{"compound": "ZrPtGe", "space_group": "F-43m", "system": "biaxially strained by -4.5% in the (001) plane", "method": "PET-OMat-S (machine-learned potential)", "volume [Å³/atom]": 19.2, "experiment": "unstrained ZrPtGe (Pnma): volume = 16.91 Å³/atom (295 K, diffraction)"}